Task: estimate the DFT (r2SCAN) result for neutral Se on the Mo site in MoWSe2Te2 [P3m1, no. 156] (24-atom cell) (remark: doubtful: the moment doesn't fit the electron count, so bands are partly filled on this k-mesh).
Answer: cell spin magnetic moment 0.850 μB and maximum spin magnetic moment on a single atom 0.501 μB

Task: estimate the DFT-PBE result for cubic CsO4Cl (110) [F-43m, no. 216] (11.4 Å film) (remark: doubtful: the cells may differ in a second way, such as a distortion that only some of them made, so their differences needn't come from the stated change).
Answer: specific surface energy 0.1 J m⁻²

Task: estimate the PBE0@PBE result for a neutral Se vacancy in a sheet of Ge2SSe (32-atom cell).
Answer: calculated largest gap near E_F 2.011 eV and calculated HOMO-LUMO gap 2.011 eV

Q: What does DFT (LDA) give for a sheet of 3R-WS2 [R3m] (2 layers) (remark: doubtful)?
A: The VBM depth below vacuum is 5.4 eV.
In the lab, WS2 (R3m) shows an ionisation energy of 5.74 eV (film, 1 layer).

Q: What does r2SCAN+rVV10 give for the (001) surface of IrPd2NiGe2 [P-4m2] (6.4 Å film)?
A: The D(E) averaged from about 0.2 eV below to about 0.2 eV above E_F is 0.599 states/eV per atom.

Q: What does DFT-PBEsol give for Ni2Pt (001) [P2/m, no. 10] (18.8 Å film)?
A: The specific surface energy is 1.8 J m⁻².

Task: estimate the DFT-PBEsol result for a neutral In vacancy in GaInMn6C2 [Fm-3m, no. 225] (40-atom cell).
Answer: D(E) averaged from about 0.4 eV below to about 0.4 eV above E_F 0.898 states/eV per atom, DOS spin polarization near E_F -26.86 %, cell spin magnetic moment 38.66 μB and maximum spin magnetic moment on a single atom 1.781 μB

Task: estimate the PBE+D3 result for C substituting for N in wurtzite AlN [P63mc] (under +0.75% of biaxial strain in the (0001) plane, 1 in 18).
Answer: maximum spin magnetic moment on a single atom 0.176 μB